{"formula": "In2GaN3", "sg": "P3m1", "xc": "r2SCAN0", "computed E_g [eV]": 1.99}
{"formula": "Zn2YbP2", "sg": "P-3m1", "xc": "GGA-PBEsol", "average volume per atom [Å³ per atom]": 17.8, "observed": "volume = 19.02 Å³/atom (diffraction)"}
{"formula": "TiAg2K2S4", "sg": "P1", "xc": "GGA-PBEsol", "remark": "doubtful: the gap is so narrow that the bands may be inverted", "m_h* (harmonic average over directions) [mₑ]": 1.173}
{"formula": "SnGeSe3", "sg": "P-31m", "xc": "r2SCAN+rVV10", "C33 [GPa]": 34.13, "C44 [GPa]": 8.36, "polycrystalline Poisson's ratio ν (Hill average)": 0.303}
{"formula": "NiScO3", "sg": "Pnma", "case": "ferromagnetically ordered", "xc": "GGA-PBEsol", "magnetic moment per atom [μB per atom]": 0.18}
{"formula": "Ga2PbSe2Te2", "sg": "Cccm", "xc": "r²SCAN", "computed smallest valence-to-conduction band gap at the same k-point [eV]": 1.577}
{"formula": "Cs2SnCl2At2", "sg": "I4/mmm", "case": "at 0.5 GPa", "xc": "GGA-PBEsol", "average volume per atom [Å³ per atom]": 40.9}
{"formula": "Pt2Al", "sg": "Pmma", "case": "-3% biaxial strain in the (100) plane, other dimensions held", "xc": "MEAM (force field)", "total energy per atom referenced to zero strain [meV per atom]": 53.22, "mean in-plane stress (negative in compression) [GPa]": -21.48}